Calculated properties

We ran r2SCAN+rVV10 on InGaAlSb3 (Imm2) and found that its second-order elastic constant C11 is 96.3 GPa, its second-order elastic constant C12 is 21.8 GPa, its second-order elastic constant C13 is 39.0 GPa, its second-order elastic constant C22 is 97.0 GPa, its second-order elastic constant C23 is 40.0 GPa and its second-order elastic constant C33 is 79.8 GPa. When Ca₃Rh₂Ga₄ (C2/m, no. 12) is calculated with DFT-r2SCAN, the absorption cross section per unit volume of a small sphere in water from 400 to 700 nm is 23 μm²/μm³ and the absorption cross section per unit volume of a small sphere in water from 700 to 1350 nm is 6.8 μm²/μm³. When SnSbAs₂ (Cm, no. 8) is calculated with r2SCAN+rVV10, the average volume of tin atoms by Bader partitioning is 22.9 Å³, the average volume of antimony atoms by Bader partitioning is 25.0 Å³ and the average volume of arsenic atoms by Bader partitioning is 25.3 Å³. We ran DFT-r2SCAN on Pd₃Au₄Bi (Immm, no. 71) and found that its N(E_F) with SOC is 0.46 per eV per atom. We ran DFT-HSE06 on RbBa₄Sb₃O (I4/mcm, no. 140) and found that its calculated E_g is 1.55 eV. When Li₃TaO₄ (lithium orthotantalate) (P2/c, no. 13) is calculated with GW (G₀W₀@r2SCAN), the calculated E_g is 7.08 eV. Measurements on Li3TaO4 (alloy, Fm-3m) find a band gap of 4.65 eV. We ran DFT-r2SCAN on Ti₃Co₂In₃ (P-62m, no. 189) and found that its unscreened Drude plasma energy is 2.68 eV, its lowest principal unscreened plasma frequency is 1.97 eV, its lowest plasmon frequency is 14.09 eV, its plasmonic quality factor −ε_1/ε_2 at 633 nm is 0.02, its solar absorptance α_s (opaque) is 43 % and its luminous transmittance T_lum for a 10 nm thin film is 20 %. When AgVTeO5 (P21/c) is calculated with DFT-r2SCAN, the Pugh's ductility index (B/G) is 2.51, the longitudinal wave velocity is 3.61 km/s, the S-wave velocity V_S is 1.84 km/s, the average speed of sound is 2.06 km/s, the Debye temperature θ_D is 255 K and the minimal lattice thermal conductivity (k_min) is 0.70 W/m-K.